Within MS2, PZO [Pm-3m, no. 221] (on the lattice of PbTiO3) is found to have a hole mass (harmonic mean over directions) of 0.364 m_e.
Within DFT-LDA, MgY<sub>4</sub>ScFe<sub>2</sub> [R-3m, no. 166] is found to have a density of states within about 0.2 eV of the Fermi level of 1.607 states/eV per atom, a spin polarisation near the Fermi level of -42.37 % and a largest spin moment on one atom of 1.683 μB.
CuCoAl<sub>2</sub> [Fm-3m, no. 225] was studied in PET-OMat-S (machine-learned potential) (remark: without LO-TO splitting), where its highest zone-center phonon frequency equals 312 cm-1.
K<sub>6</sub>SbPTe<sub>8</sub> [Amm2, no. 38] was studied in r²SCAN, where its density equals 3.783 g/cm³, its mean distance to the nearest neighbour equals 2.933 Å, its lattice constant a equals 12.15 Å, its lattice constant b equals 11.94 Å, its lattice constant c equals 8.521 Å and its mean distance from the K site to its first shell of neighbours equals 3.987 Å.
Within GGA-PBEsol, RuPtNi<sub>2</sub>Si<sub>4</sub> [Pm, no. 6] is found to have a density of states within about 0.2 eV of the Fermi level of 0.346 states/eV per atom.
Within GGA-PBE, Li<sub>5</sub>TaS<sub>5</sub> [C2/m, no. 12] (remark: doubtful) is found to have a mean electron effective mass of 0.42 m_e.
TiTaSnS<sub>6</sub> [P3m1, no. 156] (at 4 GPa) was studied in vdW-DF-C09, where its volume equals 18 Å³/atom.
wurtzite indium(III) antimonide was studied in PET-MAD-S 1.6 (machine-learned potential), where its volume equals 35 Å³/atom. Experimentally, InSb (F-43m) has a volume of 34.12 Å³/atom (diffraction).
Within CHGNet 0.3.0+D3(BJ) (machine-learned potential), EuBaHfTiO<sub>6</sub> [F-43m, no. 216] (-2% biaxial strain in the (001) plane) is found to have an energy relative to the unstrained cell of 11.36 meV/atom and a mean in-plane stress, positive in tension of -7.340 GPa.
Within rev-vdW-DF2, fluorite-type AuGa<sub>2</sub> is found to have a density of states within about 0.2 eV of the Fermi level of 0.326 states/eV per atom and a mean Fermi velocity of 11.10 10⁵ m/s.
Within PBE0@PBE, SnGe<sub>2</sub>N<sub>4</sub> [P2<sub>1</sub>/m, no. 11] is found to have a calculated smallest direct gap of 3.251 eV.
Within DFT-LDA, Mo<sub>2</sub>Se<sub>3</sub>Te [P-3m1, no. 164] (remark: doubtful: the gap is so narrow that the bands may be inverted) is found to have a hole mass (harmonic mean over directions) of 1.431 m_e.
CoNi<sub>4</sub>Si<sub>10</sub> [Immm, no. 71] (+2.4% biaxial strain in the (001) plane) was studied in GGA-PBEsol (remark: doubtful), where its energy relative to the unstrained cell equals 12.63 meV/atom.
ZrNb<sub>2</sub>MoN<sub>4</sub> [P2/m, no. 10] (-0.8% uniaxial strain along [010]) was studied in GGA-PBEsol, where its lattice constant a equals 5.074 Å, its lattice constant b equals 2.906 Å, its lattice constant c equals 5.804 Å, its density equals 8.324 g/cm³, its mean distance to the nearest neighbour equals 2.196 Å and its shortest distance from N to its first shell of neighbours equals 2.166 Å.
Within GGA-PBEsol, ScAu<sub>2</sub> [I4/mmm, no. 139] is found to have a density of states within about 0.2 eV of the Fermi level of 0.352 states/eV per atom, a mean Fermi velocity of 5.759 10⁵ m/s, a Drude plasma energy (mean over directions) of 4.581 eV, a Drude plasma energy (in the basal plane) of 4.778 eV, a Drude plasma energy (along c) of 4.158 eV and a resistivity times mean free path, ρλ (mean over directions) of 15.83 10⁻¹⁶ Ω m².
Zn<sub>2</sub>Cd<sub>2</sub>SeTe<sub>3</sub> [R3m, no. 160] (-3.6% biaxial strain in the (0001) plane) was studied in GGA-PBE, where its volume equals 30 Å³/atom.